crystal & space group & case & functional & remark & result & experiment \\
\hline
Ge2InSbTe5 & P3m1, #156 & V_{Sb}^×, 36-site supercell, all Δμ = 0 relative to the elemental phases & MACE-MPA-0 (machine-learned potential) & doubtful: it includes the strain energy of another functional's geometry & formation energy 0.24 eV & - \\
InAlAsSb & Pm, #6 & - & PBE & - & mean atomic volume 29.7 Å³ per atom & - \\
In2AlN3 & P3m1 & neutral N vacancy (site 6 of 6), 48-atom cell & PBE & - & mean radial shift ⟨Δr⟩ of the defect's first neighbours (negative if inward) 0.069 angstrom; largest displacement of a host atom 0.300 angstrom & - \\
WO2F2 & Cmcm & sheet, 3 layers & LDA & - & ionization energy 8.75 eV & - \\
InTe & R3m & sheet, 1 layer & LDA & - & ionization energy 5.61 eV & - \\
W5Mo2 & C2/m & - & PET-OMat-S (machine-learned potential) & - & bulk modulus 281 GPa & - \\
Sn2Si3C2Ge3 & P1, #1 & - & PBE & - & lattice parameter a 3.729 angstrom; b-axis length 5.437 angstrom; c 9.999 angstrom & - \\
CdZnS2 & R3m, #160 & (11-20)-oriented surface, 11.8 Å slab & HSE06@PBE & - & calculated electronic band gap 2.81 eV & - \\
K2WBr3Cl3 & Fmm2, #42 & - & SevenNet-l3i5 (machine-learned potential) & doubtful: the cell and its end members may not have kept one structure & mixing energy relative to K2WCl6 and K2WBr6 in the Fm-3m structure 6.635 meV/atom & - \\
CrVO4 & I41md & (110) surface, 6.8 Å film & PBE & - & γ_surf 0.59 J/m² & - \\
HfZrO4 & I-4m2 & - & PBE & - & lattice parameter a 4.018 angstrom; c 10.68 angstrom; ρ 6.428 g/cc; nearest-neighbor distance averaged over all atoms 2.075 angstrom; minimum interatomic distance 2.070 angstrom & - \\
matlockite-type BaHCl & - & - & PBEsol & - & mean atomic volume 22.3 Å³ per atom & volume = 23.29 Å³/atom (diffraction) \\
WPt3 & I4/mmm, #139 & (100)-oriented surface, 7.8 Å slab & r2SCAN & - & work function φ 5.44 eV & - \\
Ga2S3 & Imm2 & (100) surface, 12.6 Å film & r2SCAN & - & ionization energy 6.24 eV & - \\
Al2GaP3 & P3m1 & Si substituting for Al (site 2 of 2), 1 in 8 & SevenNet-0 (machine-learned potential) & - & substitutional energy 1.09 eV & - \\
FeOCl-type HfNCl & - & sheet, 1-layer slab & PBE+D3(BJ) & - & nearest-neighbor distance averaged over all atoms 2.287 angstrom; out-of-plane distance between the outermost atoms 5.602 angstrom; lattice parameter a 3.484 angstrom; b-axis length 4.137 angstrom & - \\